Calculated properties

Calculations on Pb7S6Se (space group C2/m, No. 12) with DFT (PBE) (remark: doubtful) yield a conduction-band effective mass of 0.15 m₀.
With EAM (force field), we obtain for PdAuPb4 (space group I422, No. 97) (-1.2% (001) biaxial strain) (remark: doubtful: it relaxed to a cell whose proportions differ from the given one's by over 8%) an average volume per atom of 25.5 Å³/atom.
Calculations on LiGaSiO4 (space group C2/m, No. 12) (under an applied pressure of 4 GPa) with DFT (PBEsol) yield an average volume per atom of 9.2 Å³/atom. Measurements on LiGaSiO4 (R3) at ambient pressure find a volume of 11.64 Å³/atom (diffraction).
With DFT (PBE), we obtain for TiCrSi4 (space group P2, No. 3) an average volume per atom of 13.0 Å³/atom.
Calculations on NaFeO2 (space group C2/m, No. 12) with DFT (PBE) yield an average volume per atom of 10.9 Å³/atom. Experiment gives NaFeO2 (Pna21) a volume of 13.60 Å³/atom (diffraction).
With PW91, we obtain for GeSiO4 (space group C2, No. 5) a calculated direct gap Eg,dir of 3.967 eV.
Calculations on rock-salt SrTe (space group Fm-3m) with PET-OMat-S (machine-learned potential) yield a G_VRH of 20.17 GPa, a Hill-averaged Young's modulus of 50.41 GPa, an elastic stiffness constant C11 of 75.62 GPa, an elastic stiffness constant C12 of 12.57 GPa, an elastic stiffness constant C44 of 14.84 GPa and a VRH Poisson's ratio of 0.250.
With DFT (PBEsol), we obtain for KCr3O8 (space group C2/m, No. 12) (-1% axial strain in the [001] direction) a magnetic moment per atom of 0.25 Bohr magnetons per atom.
With DFT-LDA, we obtain for InGa4N5 (space group Imm2, No. 44) a harmonic mean of the directional hole effective masses of 0.338 m₀.
Calculations on Cu2O (space group Pn-3m, No. 224) (-3% axial strain in the [111] direction) with DFT (PBEsol) yield an average volume per atom of 12.6 Å³/atom. Measurements on unstrained Cu2O (Pn-3m) find a volume of 12.97 Å³/atom (diffraction).
Calculations on YGaN2 (space group R-3m, No. 166) with DFT (PBEsol) yield a harmonic mean of the directional hole effective masses of 0.674 m₀.
Calculations on BaCaAu2Si2 (space group Pmm2, No. 25) (-4.5% axial strain in the [001] direction) with DFT (PBEsol) yield an a-axis lattice constant of 4.317 Å, a unit-cell edge length b of 4.703 Å, a cell length c of 7.103 Å, a crystal density of 7.225 g cm⁻³, a mean nearest-neighbour (NN) spacing of 2.696 Å and a shortest center-to-vertex distance in the Ca coordination polyhedron of 3.264 Å.
With PET-OMat-S (machine-learned potential), we obtain for ZrVTi2Ge2Si6 (space group C2, No. 5) (remark: without LO-TO splitting) a highest optical phonon frequency at Γ of 385 cm-1.
With DFT (PBEsol), we obtain for SnSiO4 (space group I-4m2, No. 119) an E_f of -2.08 eV/atom.
With PET-OMAD-S (machine-learned potential), we obtain for PtPd3Ni2Si3 (space group Amm2) (+2% uniaxial strain along [001]) a strain-induced change in total energy of 1.995 meV atom⁻¹ and a σ_uniaxial (tensile > 0) of 2.508 GPa.
With GFN1-xTB (tight binding), we obtain for SnGe (space group P6_3/mmc, No. 194) (remark: doubtful: it relaxed to a cell whose proportions differ from the given one's by over 8%) a B0 of 98 GPa.
With DFT (PBE), we obtain for Zr4MoNi (space group F-43m, No. 216) an E_f of -0.20 eV/atom.
With DFT (PBE), we obtain for PtNi3Si4 (space group Pm, No. 6) (-1% (001) biaxial strain) a DOS within ~0.2 eV of EF of 0.278 states/eV per atom.
With DFT (PBEsol), we obtain for Na2TiO3 (space group C2/c, No. 15) (-0.5% axial strain in the [001] direction) (remark: doubtful) a conduction-band effective mass of 2.55 m₀.
With GFN1-xTB (tight binding), we obtain for Al4NPAs2 (space group R3m, No. 160) a G_VRH of 27.78 GPa, a Hill-averaged Young's modulus of 73.86 GPa, an elastic stiffness constant C11 of 117.3 GPa, an elastic stiffness constant C12 of 56.33 GPa, an elastic stiffness constant C13 of 42.91 GPa and an elastic stiffness constant C33 of 130.8 GPa.
With DFT (PBEsol), we obtain for hexagonal close-packed Ni (remark: without LO-TO splitting) a highest optical phonon frequency at Γ of 306 cm-1.
Calculations on TiAl (space group P-6m2, No. 187) (-1% (0001) biaxial strain) with DFT (r2SCAN) yield a DOS within ~0.2 eV of EF of 1.041 states/eV per atom and an avg. Fermi velocity vF of 3.373 10⁵ m/s.
With DFT (PBE), we obtain for VWC2 (space group Pmm2) a speed of sound (shear waves, polycrystal) of 4.183 km s⁻¹ and an elastic Debye temperature θD of 642.9 K.
With DFT (PBE), we obtain for a freestanding sheet of AsSbSTe2 (strained -1% along both in-plane axes) a strain-induced change in total energy of 1.646 meV atom⁻¹ and an avg. in-plane σ2D (tension > 0) of -0.975 N/m.